First-principles data

Compound & Space group & System & Functional & Result & experiment \\
\hline
VNaRbO3 & Cmcm, no. 63 & - & PBE+U & largest spin moment on one atom 1.060 μB & - \\
Cu2GeTe3 & Imm2, no. 44 & - & DFT (PBEsol) & lattice constant a 4.272 Å; lattice constant b 12.56 Å; lattice constant c 5.866 Å; density 6.146 g/cm³; mean distance to the nearest neighbour 2.546 Å; shortest distance from Ge to its first shell of neighbours 2.619 Å & a = 4.212 Å (X-ray powder diffraction, on the paper's own axes); Cu2GeTe3 (phase not stated): density = 5.92 g/cm³ \\
rocksalt CdS & Fm-3m, no. 225 & - & DFT (PBE) & volume 20.8 Å³/atom & CdS (F-43m): volume = 24.81 Å³/atom (diffraction) \\
PdLuGe & P6_3mc, no. 186 & - & PET-MAD-S 1.6 (machine-learned potential) & formation energy -0.96 eV/atom & - \\
Zn2Pt & Fm-3m, no. 225 & - & PBE+SOC & theoretical band gap 0.00 eV & - \\
AlGaO3 & R32, no. 155 & P = 5 GPa & DFT (PBE) & lattice constant a 4.907 Å; lattice constant c 13.26 Å; density 5.216 g/cm³; mean distance to the nearest neighbour 1.900 Å; shortest distance from Al to its first shell of neighbours 1.874 Å; longest distance from Al to its first shell of neighbours 1.985 Å & - \\
InRbCs2F6 & Fm-3m, no. 225 & uniaxial strain ε = -3% along [111] & PET-OMat-S (machine-learned potential) & volume 22.2 Å³/atom & - \\
PtMoS4 & P-3m1, no. 164 & - & PBE+D3(BJ) & volume 17.5 Å³/atom & - \\
ZnIn2SnO6 & P-6m2 & at 10 GPa & r2SCAN meta-GGA & change in volume -5.312 % & - \\
SnMg2GeN4 & Pc, no. 7 & - & PBEsol+D3 & theoretical band gap 1.71 eV & - \\
GaIn3Cd2O8 & R-3m, no. 166 & -1.6% isotropic strain within the (0001) plane & DFT (PBE) & energy relative to the unstrained cell 6.274 meV/atom; mean in-plane stress, positive in tension -4.081 GPa & - \\
bcc Fe & - & P = 8 GPa & DFT (PBE) & volume 11.0 Å³/atom & Fe (Im-3m) at ambient pressure: volume = 11.78 Å³/atom (298 K, diffraction) \\